{"formula": "orthorhombic LaMnSi2", "sg": "Cmcm, orthorhombic", "case": "(001)-oriented surface, slab thickness = 6.0 Å", "xc": "PBE", "WF [eV]": 3.53}
{"formula": "face-centered cubic Rh", "case": "(111)-oriented surface, slab thickness = 8.7 Å", "xc": "PW91", "WF [eV]": 5.19, "experiment": "work function = 5.2 eV (single crystal, (111) face)"}
{"formula": "FeCo", "case": "(110)-oriented film, ≈8 Å thick, Co → Mo substitution at the outermost Co sites", "xc": "PBE", "WF [eV]": 4.74}
{"formula": "β-FeB", "case": "(001)-oriented surface, slab thickness = 7.9 Å", "xc": "LDA", "WF [eV]": 5.12, "experiment": "FeB (Pnma): work function = 3.6 eV"}
{"formula": "W", "case": "(110)-oriented film, ≈9 Å thick, W → Ta substitution at the outermost W sites", "xc": "PBEsol", "WF [eV]": 4.82}
{"formula": "TlGaTeS", "sg": "R3m", "case": "sheet, 2 layers", "xc": "r2SCAN+SOC", "remark": "doubtful", "WF [eV]": 4.48}
{"formula": "Fe", "sg": "Fm-3m", "case": "(001) surface, 8.5 Å film", "xc": "PBEsol", "remark": "doubtful", "WF [eV]": 4.89, "experiment": "Fe (bcc, Im-3m): work function = 4.68 eV (single crystal, (001) face)"}
{"formula": "AuAl", "sg": "P21/m", "case": "(010) surface, 5.2 Å film", "xc": "PBE", "WF [eV]": 4.27}
{"formula": "CuSn4", "case": "(110)-oriented film, ≈8 Å thick, Sn → Al substitution at the outermost Sn sites", "xc": "r2SCAN", "WF [eV]": 4.30}
{"formula": "vacancy-ordered double perovskite Rb2WCl6", "case": "(111)-oriented surface, slab thickness = 11.4 Å", "xc": "PBE", "WF [eV]": 3.96}
{"formula": "NbN", "case": "(10-10)-oriented film, ≈8 Å thick, Nb → Ta substitution at the outermost Nb sites", "xc": "LDA", "WF [eV]": 4.23}
{"formula": "orthorhombic MgScGe2", "sg": "Amm2, orthorhombic", "case": "(010)-oriented surface, slab thickness = 4.0 Å", "xc": "PBEsol", "WF [eV]": 4.24}
{"formula": "monoclinic CoNiGeSi", "sg": "P21, monoclinic", "case": "(100)-oriented surface, slab thickness = 4.5 Å", "xc": "PBEsol", "WF [eV]": 4.76}
{"formula": "fcc Ag", "case": "(110)-oriented surface, slab thickness = 5.7 Å", "xc": "LDA", "WF [eV]": 4.58, "experiment": "work function = 4.5 eV (single crystal, (110) face)"}
{"formula": "2H-TaS2", "case": "2D form, 5-layer", "xc": "optB88-vdW", "WF [eV]": 6.22, "experiment": "TaS2 (P63/mmc): work function = 5.6 eV"}
{"formula": "monoclinic Ge2Sb2Te5", "sg": "Cm, monoclinic", "case": "(010)-oriented surface, slab thickness = 9.0 Å", "xc": "WC", "remark": "doubtful: the cell's symmetry or starting geometry may have kept it from a lower structure", "WF [eV]": 4.71, "experiment": "Ge2Sb2Te5 (metastable rock salt, Fm-3m): work function = 5.1 eV (film, (111) face, laser photoemission)"}